Simulation summary

SrPd2BiP (I4mm), (110) surface, 4.4 Å film
functional: r²SCAN
average DOS within approximately ±0.2 eV of the Fermi level: 0.511 states/eV per atom

NiAs-type PtSn (P6_3/mmc)
functional: PBEsol
cell volume per atom: 20.0 Å3/atom
expt.: volume = 19.81 Å³/atom (diffraction)